{"formula": "BaCaCdPAs(010) slab", "sg": "No. 36", "case": "8.6 Å thick", "xc": "PBEsol", "electron affinity [eV]": 1.79}
{"formula": "ZrCo2Ni4", "case": "thin (101)-oriented layer, ~11 Å thick, indexed on the ordered crystal's axes, outermost Ni replaced by Pd", "xc": "PBEsol", "net moment [μB/atom]": 0.54}
{"formula": "ordered LaGa0.8Al0.2(101) slab", "sg": "No. 123", "case": "3.6 Å thick", "xc": "r2SCAN", "mean distance to the nearest neighbour [Å]": 2.984, "distance between the film's outermost nuclei [Å]": 3.913, "shortest distance between two atoms [Å]": 2.858}
{"formula": "ordered Hg0.25Zn0.75S", "sg": "No. 160", "xc": "r2SCAN", "lattice constant a [Å]": 3.882, "lattice constant c [Å]": 77.34}
{"formula": "In4Se3S2", "sg": "C2/m", "case": "Zn substituting for In (next to 3 S and 3 Se), 1 in 12", "xc": "LDA", "density of states within about 0.4 eV of the Fermi level [states/eV per atom]": 0.224}
{"formula": "Zn4CdS4Se", "sg": "I-4", "xc": "SevenNet-0+D3(BJ) (machine-learned potential)", "elastic Debye temperature [K]": 280.8}
{"formula": "Mg2LaZn3", "sg": "P6/mmm", "xc": "r2SCAN", "density of states within about 0.4 eV of the Fermi level [states/eV per atom]": 0.408}
{"formula": "Mg2PtPd3", "sg": "Cmmm", "case": "neutral B interstitial, 36-atom cell", "xc": "HISS", "density of states within about 0.4 eV of the Fermi level [states/eV per atom]": 0.268}
{"formula": "Y3Pt(100) slab", "sg": "No. 62", "case": "7.0 Å thick", "xc": "PBEsol", "surface energy [J/m2]": 1.12}
{"formula": "ScSnTe(001) slab", "sg": "No. 129", "case": "8.8 Å thick", "xc": "r2SCAN+SOC", "work function [eV]": 5.33}
{"formula": "Sc2Zn2Al(100) slab", "sg": "No. 127", "case": "10.1 Å thick", "xc": "PBEsol", "remark": "doubtful", "density of states within about 0.2 eV of the Fermi level [states/eV per atom]": 0.854}
{"formula": "Ba3AlO5", "sg": "No. 140", "case": "Y-on-Ba substitution (Y(Ba)) (10-fold site), 1/24 substitution", "xc": "SevenNet-l3i5 (machine-learned potential)", "substitution energy [eV]": -2.56}
{"formula": "Sc2IrCoGa4", "sg": "No. 38", "xc": "HISS", "computed band gap [eV]": 0.00}
{"formula": "Pt4Pd3", "sg": "No. 71", "xc": "PBEsol", "elastic Debye temperature [K]": 261.9}
{"formula": "Ta3MoN2", "sg": "No. 156", "case": "S-on-N substitution (S(N)) (next to 6 Ta), 1/8 substitution", "xc": "GAM", "density of states within about 0.4 eV of the Fermi level [states/eV per atom]": 0.573}
{"formula": "SnSSe", "sg": "P3m1", "xc": "HSE06+D3(BJ)", "computed widest gap near the Fermi level [eV]": 1.187, "computed gap between filled and empty levels [eV]": 1.187, "experiment": "SnSSe (alloy, P-3m1): band gap = 1.59 eV (nanostructure, diffuse reflectance)"}
{"formula": "LaScPd10Ge4", "sg": "No. 12", "xc": "PET-MAD-S 1.6 (machine-learned potential)", "volume [Å³/atom]": 17.1}
{"formula": "WMo9Ge4Si2", "sg": "P1", "xc": "MS-B86bl", "density of states within about 0.4 eV of the Fermi level [states/eV per atom]": 0.626}
{"formula": "AgAu2InSb2", "sg": "No. 115", "xc": "PBEsol", "density of states within about 0.4 eV of the Fermi level [states/eV per atom]": 0.368}
{"formula": "NdP5(001) slab", "sg": "No. 11", "case": "10.4 Å thick", "xc": "PBEsol", "largest spin moment on one atom [μB]": 3.206}
{"formula": "Ru3PtZn", "sg": "No. 15", "xc": "r2SCAN", "density [g/cm³]": 13.53, "mean distance to the nearest neighbour [Å]": 2.619, "lattice constant a [Å]": 4.691, "lattice constant b [Å]": 13.35, "lattice constant c [Å]": 4.700, "β of the conventional cell [°]": 109.9}
{"formula": "Pt8In", "sg": "I4/mmm", "xc": "HISS", "density of states within about 0.4 eV of the Fermi level [states/eV per atom]": 0.678}
{"formula": "TlCrOsO6(11-20) slab", "sg": "No. 149", "case": "7.6 Å thick", "xc": "HSE06", "net moment [μB/atom]": 0.11}
{"formula": "Ti2Pt9Zn", "sg": "P4/mmm", "case": "neutral Pt vacancy (site 1 of 4), 24-atom cell", "xc": "AM05", "density of states within about 0.4 eV of the Fermi level [states/eV per atom]": 0.560}
{"formula": "Sr2PtNiO6(11-20) slab", "sg": "No. 148", "case": "8.3 Å thick", "xc": "LDA", "remark": "doubtful", "work function [eV]": 5.63}
{"formula": "MgHfSb(001) slab", "sg": "No. 129", "case": "14.7 Å thick", "xc": "PBEsol+SOC", "work function [eV]": 3.82}
{"formula": "ZrPd2Au", "sg": "No. 139", "case": "Cu-on-Pd substitution (Cu(Pd)), 1/16 substitution", "xc": "r2SCAN+SOC", "density of states within about 0.4 eV of the Fermi level [states/eV per atom]": 0.345}
{"formula": "Mg2Hf2Pt3", "sg": "R-3m", "case": "(10-11) surface, 3.9 Å film", "xc": "HSE06", "computed band gap [eV]": 0.00}
{"formula": "RhIn2", "case": "(10-10) film, about 13 Å thick, with Mg for the outermost In", "xc": "HSE06", "work function [eV]": 3.62}
{"formula": "ordered CdS0.2Se0.2Te0.6(11-20) slab", "sg": "No. 160", "case": "4.4 Å thick", "xc": "PET-OMat-S (machine-learned potential)", "surface energy [J/m2]": 0.15}
{"formula": "ordered Mg0.375Zn0.625S0.625Se0.375", "sg": "No. 156", "case": "neutral vacant Se site (Vac(Se)) (site 1 of 3), cell size N_atoms = 64", "xc": "r2SCAN", "mean outward shift of the defect site's first shell of neighbours [Å]": -0.273, "largest shift of a host atom [Å]": 0.696}
{"formula": "Hf2TaGe2", "sg": "No. 127", "xc": "SevenNet-0 (machine-learned potential)", "energy of formation [eV/atom]": -0.63}